Computed values

With PBEsol, we obtain for HfMoNiGa5 (#25) an average volume per atom of 15.1 Å3/atom.
Calculations on O1-NiO2 (P-3m1) with rev-vdW-DF2 yield an average volume per atom of 9.8 Å3/atom.
With PBEsol, we obtain for V2CrMo3Mn6 (#107) an average volume per atom of 12.1 Å3/atom.
With HSE06, we obtain for Sr2RuAlO6 (#225) (remark: not the ground state) an average volume per atom of 11.4 Å3/atom.
With rev-vdW-DF2, we obtain for ordered In0.25Al0.75S (#186) (+1% biaxial strain in the (0001) plane) an average volume per atom of 23.2 Å3/atom.
With PBEsol, we obtain for TiTaMoCo (Imm2) an average volume per atom of 14.7 Å3/atom.
Calculations on CsCr5S8 (C2/m) (at 0.5 GPa) with PET-OMat-S (machine-learned potential) yield an average volume per atom of 19.4 Å3/atom. Experimentally, CsCr5S8 (C2/m) at ambient pressure has a volume of 18.73 Å³/atom (diffraction).
With r2SCAN, we obtain for PbMn2Cl6 (#162) an average volume per atom of 25.6 Å3/atom.